PbBi₂S₄ (Cmcm) by PET-MAD-S 1.6 (machine-learned potential) -> K0 46 GPa; vs observed: PbBi2S4 (galenobismutite, Pnma): bulk modulus = 43.9 GPa (single crystal, single-crystal X-ray diffraction)
ordered Ta₀.₅Nb₀.₅WCo₄ (P3m1) by r2SCAN meta-GGA -> K0 289 GPa
Sn₃CuAu₂ (R-3c) by SevenNet-l3i5 (machine-learned potential) -> K0 75 GPa
Sc₃FeSe₆ (R-3) by r2SCAN meta-GGA -> K0 65 GPa
BaCuSO (Pmmm) by AM05 -> K0 70 GPa
Mo₂W₅ (R-3m), on the lattice of Ta2W5 by PET-MAD-S 1.6 (machine-learned potential) -> K0 205 GPa
BS (P-3m1) by DFT-LDA -> K0 55 GPa; vs observed: BS (rhombohedral r-BS, R-3m): bulk modulus = 42.2 GPa (powder, 300 K, synchrotron X-ray diffraction in diamond anvil cell)
YAu₄Ga (Cmmm) by DFT (PBEsol) -> K0 132 GPa
Ca₆IrO (P-31m) by DFT (PBEsol) -> K0 24 GPa
Mg₂Y₃Tl (P-3m1) by r2SCAN meta-GGA -> K0 51 GPa
CoNi₄Cu₂ (C2/m) by r2SCAN meta-GGA -> K0 200 GPa
Al2CO (R-3m) by MACE-MPA-0 (machine-learned potential) -> K0 182 GPa
Rb2TiBr5 (P4/mmm) by SevenNet-l3i5 (machine-learned potential) -> K0 10 GPa
K₄ThSe₄ (C2/m) by HSE06 hybrid DFT -> K0 19 GPa
ordered SrSe₀.₈Te₀.₂ (I4/m) by SOGGA -> K0 43 GPa
Al₂SnTe (I-42d) by DFT (PBEsol) -> K0 45 GPa